Calculated properties

In the lab, unstrained AlN (P63mc) shows a volume of 10.43 Å³/atom (diffraction). When rock-salt aluminum nitride (+1.5% uniaxial strain along [001]) is calculated with rVV10, the atomic volume is 9 Å3/atom. When monoclinic Ba4PtAu in C2/m is calculated with MACE-MPA-0 (machine-learned potential), the B_0 is 10 GPa.